Calculated properties

When Co2Mn (P-3m1) (pressure: 7.5 GPa) is calculated with DFT (LDA), the cell volume per atom is 9.5 Å³ per atom.
We ran DFT-PBEsol on PdCoRu2Si8 (R3m) (pressure: 3 GPa) and found that its cell volume per atom is 14.1 Å³ per atom.
We ran PET-OMat-S (machine-learned potential) on Nb2AlScO8 (C222) and found that its cell volume per atom is 12.8 Å³ per atom.
When In2Al3N2As3 (R3m) (at 2 GPa) is calculated with MACE-MPA-0 (machine-learned potential), the cell volume per atom is 19.5 Å³ per atom.
In the lab, In6Se7 (P21) at ambient pressure shows a volume of 25.55 Å³/atom (diffraction). When In6Se7 (P21/m) (pressure: 2 GPa) is calculated with PET-MAD-S 1.6 (machine-learned potential), the cell volume per atom is 25.1 Å³ per atom.
When Ge2C3 (R3m) (-3% (0001) biaxial strain) is calculated with GFN1-xTB (tight binding), the cell volume per atom is 10.9 Å³ per atom.
We ran MACE-MPA-0 (machine-learned potential) on Ba3Ti2SnO9 (P4/mmm) (at 4 GPa) and found that its cell volume per atom is 13.3 Å³ per atom.
When ordered In0.4Ga0.6P (R3m) is calculated with DFT (LDA), the cell volume per atom is 21.7 Å³ per atom.